Computed values

## Pd4MnSc5 (P4/mmm, no. 123)
DFT (r2SCAN) results
isotropic aggregate V_S: 2.543 km s⁻¹
Θ_D (elastic): 322.6 K

## CdSnMg2O4 (Pmm2)
hybrid DFT (HSE06) results
calculated band gap E_g: 0.66 eV

## Bi2Ti3TaP2 (P3m1, no. 156)
DFT (LDA) results
bulk modulus K: 130 GPa

## V2HfC2 (C2/m, no. 12), ordered variant in C2/m
PET-OMAD-S (machine-learned potential) results
formation energy per atom: -0.58 eV/atom

## Hg2Zn2SSe3 (P3m1, no. 156)
PET-MAD-S 1.6 (machine-learned potential) results
formation energy per atom: -0.54 eV/atom

## Al5Ni3PtIr (P4mm, no. 99)
HSEsol results
calculated band gap E_g: 0.00 eV

## BaCa2Cu2Si2 (R-3m)
optPBE-vdW results
volume per atom: 26.8 Å³ per atom

## NiW7 (Im-3m, no. 229)
EAM (force field) results
G_H: 140.7 GPa
Hill-averaged Young's modulus: 359.3 GPa
elastic stiffness c11: 438.7 GPa
elastic stiffness c12: 183.1 GPa
elastic stiffness c44: 150.0 GPa
ν_VRH: 0.277

## Cr3PtAu4 (P2/m), +1.2% uniaxial strain along [100]
hybrid DFT (HSE06) results
magnetic moment: 0.00 μB/atom

## CuMo (R-3m, no. 166)
RPA@r2SCAN results
relative energy E_rel (reference: Pmma structure): 103.3 meV/atom

## AlBSb2 (R3m, no. 160), +2.25% (10-10) biaxial strain
DFT-PBEsol results
volume per atom: 24.1 Å³ per atom

## AlFe5Ti6 (Immm, no. 71), under 4 GPa
DFT-PBEsol results
mean density of states in a window of roughly ±0.4 eV centred on E_F: 0.828 states/eV per atom

## GaRh3C (Pm-3m, no. 221)
BLYP results
volume per atom: 14.1 Å³ per atom

## Fe5Si (P-62m, no. 189)
OFR2 results
mean density of states in a window of roughly ±0.2 eV centred on E_F: 1.089 states/eV per atom
spin polarization around the Fermi energy: 33.78 %
maximum spin magnetic moment on a single atom: 1.204 μ_B

## GaIn5As2Sb4 (Pm, no. 6)
PET-OMAD-S (machine-learned potential) results
remark: without LO-TO splitting
ω_max(Γ): 156 1/cm

## InPdSr (P-62m, no. 189)
DFT (r2SCAN) results
remark: without LO-TO splitting
ω_max(Γ): 146 1/cm

## Pd3Y2In (P4/mmm, no. 123)
DFT (r2SCAN) results
calculated band gap E_g: 0.00 eV

## V4Co3SrO12 (Im-3, no. 204)
DFT (r2SCAN) results
maximum spin magnetic moment on a single atom: 2.494 μ_B

## CoTeCl (P21/m, no. 11)
rev-vdW-DF2 results
volume per atom: 21.1 Å³ per atom

## GaMnMo4Se8 (F-43m, no. 216), -3% (111) biaxial strain
BEEF-vdW results
calculated band gap E_g: 0.00 eV

## cobalt(II) telluride (I4/m, no. 87)
optB88-vdW results
mean density of states in a window of roughly ±0.2 eV centred on E_F: 0.816 states/eV per atom

## B1 lanthanum antimonide
DFT (r2SCAN) results
mean density of states in a window of roughly ±0.2 eV centred on E_F: 0.075 states/eV per atom
relative energy E_rel (reference: P4/mmm structure): -331.3 meV/atom

## SnGa2Cu2 (P-3m1, no. 164)
PET-OMat-S (machine-learned potential) results
elastic stiffness c44: 12.01 GPa
ν_VRH: 0.425
longitudinal acoustic velocity (polycrystalline average): 3.395 km s⁻¹
isotropic aggregate V_S: 1.228 km s⁻¹
Θ_D (elastic): 157.9 K

## C32H26P2O4 (P-1, no. 2)
PBEsol+D3(BJ) results
m_e*: 1.57 mₑ

## SnTiSSe3 (Cm, no. 8)
r2SCAN+D3(BJ) results
formation energy per atom: -0.85 eV/atom

## C6H7NO3 (P21/m, no. 11), under 1.5 GPa
HSE03 results
calculated band gap E_g: 3.83 eV

## LuScSi2 (Amm2)
PET-OMat-S (machine-learned potential) results
remark: without LO-TO splitting
ω_max(Γ): 367 1/cm

## VCu (P4/mmm)
DFT (r2SCAN) results
remark: doubtful
mean nearest-neighbour (NN) spacing: 2.486 angstrom
lattice parameter a: 2.486 angstrom
unit-cell parameter c: 3.972 angstrom

## UNaO4 (R-3m, no. 166), +1.2% (0001) biaxial strain
DFT-PBEsol results
volume per atom: 13.5 Å³ per atom
lab value: unstrained UNaO4 (R-3m): volume = 13.28 Å³/atom (diffraction)

## ZnAg2La4Mg (R-3m, no. 166), -0.5% uniaxial deformation along [0001]
DFT-PBEsol results
mean density of states in a window of roughly ±0.2 eV centred on E_F: 1.113 states/eV per atom
strain energy per atom: 0.154 meV/atom
uniaxial stress (+ tensile, − compressive): -0.365 GPa

## cesium tetrachloromanganate(II) (I4/mmm, no. 139)
DFT-PBEsol results
remark: not the ground state
magnetic moment: 0.71 μB/atom

## Hg5Se4Te (Immm, no. 71)
DFT (r2SCAN) results
volume per atom: 24.7 Å³ per atom